Computed values

[GW (G0W0 from PBE)] tetragonal ordered AlAs₀.₅Sb₀.₅ (space group P4̄m2), +1.2% uniaxial strain parallel to [001]: calculated direct band gap = 1.310 eV
[r²SCAN] purple plague (AuAl₂), +2% biaxial (001) strain at constant perpendicular cell length: calculated bandgap = 0.00 eV [experimental value: unstrained AuAl2 (Fm-3m): band gap = 0 eV (a metal, no gap)]
[PBEsol] LiIn (space group Pm-3m) (remark: doubtful): average vF = 12.37 10⁵ m/s
[GFN1-xTB (tight binding)] Si4Ge3C (space group P-43m): mean density of states in a window of roughly ±0.4 eV centred on EF = 0.168 states/eV per atom, mixing energy relative to SiC and SiGe in the F4̄3m structure = 138.3 meV atom⁻¹
[bond-order (force field)] wurtzite zinc telluride (space group P6₃mc): volume = 27.4 Å^3/atom [experimental value: volume = 27.59 Å³/atom (diffraction)]
[PET-OMAD-S (machine-learned potential)] matlockite-type BaFI (space group P4/nmm): incompressibility = 29 GPa [experimental value: bulk modulus = 47 GPa]
[PBE0@PBE] rock-salt strontium telluride (space group Fm3̄m): calculated bandgap = 3.07 eV [experimental value: smallest direct gap = 3.6 eV (optical spectroscopy)]
[PBEsol] CaF2 (space group Fm-3m), at 5 GPa: calculated direct band gap = 7.774 eV [experimental value: CaF2 (fluorite, Fm-3m) at ambient pressure: smallest direct gap = 11.7 eV (single crystal, Γ15-Γ1 interband transition, above exciton peak, reflection spectra)]
[PET-MAD-S 1.6 (machine-learned potential)] trigonal magnesium germanium nitride (space group P3m1): arithmetic mean of the Voigt and Reuss shear moduli = 83.70 GPa, VRH-averaged elastic modulus E = 208.6 GPa, elastic stiffness coefficient c11 = 261.7 GPa, elastic stiffness coefficient c12 = 90.21 GPa, elastic stiffness coefficient c13 = 54.27 GPa, elastic stiffness coefficient c33 = 311.1 GPa
[r²SCAN] tetragonal IrCuAl₄ (space group I422): mass density = 6.709 g/cc, ⟨dNN⟩ = 2.544 Å, unit-cell parameter a = 6.027 Å, c = 4.957 Å, average distance from the Ir site to its 10 nearest neighbors = 2.557 Å
[GLLB-SC] akimotoite (magnesium metasilicate), under 9 GPa: hole conductivity effective mass (directional harmonic mean) = 2.873 m₀
[PET-OMat-S (machine-learned potential)] zinc-blende ZnSe (space group F-43m), -1% uniaxial strain along [001]: strain energy per atom = 0.336 meV atom⁻¹, uniaxial tensile stress (negative in compression) = -0.454 GPa
[PBEsol] hexagonal Nb₂RuC (space group P6₃/mmc): mass density = 9.164 g/cc, ⟨dNN⟩ = 2.310 Å, unit-cell parameter a = 3.045 Å, c = 13.49 Å, average distance from the Nb site to its 3 nearest neighbors = 2.164 Å
[LDA] hexagonal nickel monosulfide, -0.8% uniaxial strain parallel to [11̄00]: volume = 12.4 Å^3/atom [experimental value: unstrained NiS (P63/mmc): volume = 13.60 Å³/atom (diffraction)]
[PBEsol] TaVC2 (space group R3m): formation energy = 0.05 eV per atom
[PBEsol] hexagonal close-packed calcium, hcp (A3) input geometry: volume = 40.8 Å^3/atom [experimental value: Ca (Fm-3m): volume = 43.34 Å³/atom (diffraction)]